Computed values

Crystal & Space group & Theory & Remark & Mean atomic volume [Å^3/atom] & measured \\
\hline
Zn$_{4}$In$_{4}$Ga$_{3}$Ge & #1 & PBEsol & - & 19 & - \\
SrSeO$_{4}$ & #63 & HSE06 & - & 16 & SrSeO4 (P21/c): volume = 14.52 Å³/atom (diffraction) \\
Yb$_{2}$PdPt$_{5}$ & #139 & LDA & - & 16 & - \\
Ca$_{5}$Ag & #12 & PET-MAD-S 1.6 (machine-learned potential) & - & 37 & - \\
HfIr$_{3}$ & #221 & PBEsol & - & 15 & volume = 15.13 Å³/atom (diffraction) \\
Pu$_{2}$RuOsB$_{8}$ & #38 & PBEsol & not the ground state & 10 & - \\
Mn2Au4Pd3 & C2/m & HSE06 & not the ground state & 16 & - \\
LiScF$_{4}$ & #88 & r²SCAN+rVV10 & - & 10 & - \\